First-principles data

hexagonal close-packed Zn by MACE-MPA-0 (machine-learned potential) => average volume per atom 15.2 A^3/atom [expt.: volume = 15.21 Å³/atom (diffraction)]
ordered Mg₀.₅Hg₀.₅Se in P3m1, No. 156 by GGA-PBE => average volume per atom 28.8 A^3/atom
tetragonal SiS₂ in I4̄2d, No. 122, (001)-plane biaxial strain: -4.5% by PET-OMat-S (machine-learned potential) => average volume per atom 22.3 A^3/atom [expt.: unstrained SiS2 (I-42d): volume = 21.34 Å³/atom (diffraction)]
ThCr2Si2-type LaCo₂Si₂ by DFT-LDA => average volume per atom 15.2 A^3/atom [expt.: volume = 16.27 Å³/atom (diffraction)]